At the r²SCAN+U level, Ti3O4 [I41md] shows a maximum local magnetic moment of 0.97 μ_B, a saturation magnetic polarisation J_s of 0.00 T and a min(E_non-FM) − E_FM of -44 meV per magnetic atom.
At the r2SCAN level, Mg2InGa4 [Imm2] shows an incompressibility of 57 GPa.
At the r²SCAN+rVV10 level, the (110) facet of Zr₃Ag [Pm3̄m, no. 221] shows a γ_surf of 1.90 J m⁻².
According to r²SCAN+rVV10, LiBeSb [F-43m] has a V/N of 16.8 Å3/atom. As measured, LiBeSb (P63mc) has a volume of 16.78 Å³/atom (diffraction).